First-principles data

Q: What does LDA give for ordered CdS0.25Se0.25Te0.5 [P-42m] (remark: without LO-TO splitting)?
A: The maximum zone-center phonon frequency (no LO-TO splitting) is 252 cm⁻¹.

Task: estimate the r2SCAN result for Au8SF6 [R-3] (remark: without LO-TO splitting).
Answer: maximum zone-center phonon frequency (no LO-TO splitting) 394 cm⁻¹

Task: estimate the PBEsol result for CaInSiH [P3m1] (remark: without LO-TO splitting).
Answer: maximum zone-center phonon frequency (no LO-TO splitting) 1113 cm⁻¹

Task: estimate the PBEsol result for In5P2As3 [I-4m2] (on the lattice of In5P2Sb3) (remark: without LO-TO splitting).
Answer: maximum zone-center phonon frequency (no LO-TO splitting) 267 cm⁻¹

Task: estimate the PET-MAD-S 1.6 (machine-learned potential) result for Zn7Se2Te5 [R3m] (remark: without LO-TO splitting).
Answer: maximum zone-center phonon frequency (no LO-TO splitting) 226 cm⁻¹

In experiments on SrTiO3 (Pm-3m), the highest zone-centre phonon is 546 cm⁻¹ (cubic perovskite, earlier experimental reports).
Q: What does PBEsol give for cubic STO [Pm-3m] (remark: without LO-TO splitting)?
A: The maximum zone-center phonon frequency (no LO-TO splitting) is 534 cm⁻¹.

Q: What does PBEsol give for CdHe2SnF6 [Fm-3m] (remark: without LO-TO splitting)?
A: The maximum zone-center phonon frequency (no LO-TO splitting) is 616 cm⁻¹.

Q: What does PET-MAD-S 1.6 (machine-learned potential) give for CdYSn2 intermetallic [P4/mmm] (remark: without LO-TO splitting)?
A: The maximum zone-center phonon frequency (no LO-TO splitting) is 166 cm⁻¹.